Computed values

Compound  Space group  Case  measured  Method  Remark  Result
Cs₂Te (caesium telluride)  P6₃/mmc, No. 194  -  Cs2Te (Pnma): formation enthalpy -361.42 kJ/mol (solution calorimetry)  DFT (PBEsol)  -  E_form -1.00 eV/atom
ZrSn2SiO8  P3m1  -  -  DFT (PBEsol)  -  calculated smallest direct gap 2.938 eV
FeSe  Cmme  -1.5% uniaxial strain along [010]  -  r²SCAN+rVV10  -  calculated electronic band gap 0.00 eV
hexagonal Laves phase Fe₂Ti  -  +2% biaxial strain in the (11-20) plane, other dimensions held  Fe2Ti (P63/mmc): ordered moment 1.4 μB (for Fe, the largest, on the 6h site, at 4 K)  DFT (PBEsol)  -  electronic DOS in a window of about ±0.4 eV centered on the Fermi energy 1.232 states/eV per atom; spin polarization near the Fermi level -8.71 %; highest spin moment of any atom 1.398 Bohr magnetons; mean in-plane stress σ∥ (positive = tensile) 5.525 GPa
w-boron nitride  P6₃mc, No. 186  -  BN (hexagonal (h-BN), P63/mmc): smallest direct gap 6.4 eV (film, 300 K, photocurrent spectroscopy)  PW91  -  calculated smallest direct gap 8.267 eV
cubic BZO  Pm3̄m, No. 221  -0.8% uniaxial strain along [110]  -  r2SCAN meta-GGA  -  electron effective mass m* 0.50 m0
ordered Sc₀.₅In₀.₅N  P3m1, No. 156  -0.75% biaxial strain in the (0001) plane  -  DFT (PBEsol)  -  lattice strain Δd/d0 of the (0001) planes 0.970 %
CdMgO₆Zn₄  P3m1, No. 156  +1.5% uniaxial strain along [1-100]  -  HSE06@PBE  -  calculated smallest direct gap 1.784 eV
Ba2TiPbO6  Fm-3m  -  -  DFT (PBE)  doubtful: it includes the strain energy of another functional's geometry  E_form -2.42 eV/atom
CrB-type yttrium monosilicide  -  -  -  PET-OMat-S (machine-learned potential)  -  min. optical phonon freq. at Γ (imag. as negative) 141.7 cm⁻¹
Lu2GaAlO6  C2/m  -  -  DFT (PBEsol)  -  density ρ 8.347 g/cm³; average distance from each atom to its closest neighbor 1.970 Å; cell parameter a 11.36 Å; b 3.155 Å; cell parameter along the c axis 6.032 Å; lattice angle β of the conventional cell 93.03 deg
Al₄C₄Nb  P3̄m1, No. 164  -  -  DFT (PBE)  -  mean atomic volume 11.5 A^3/atom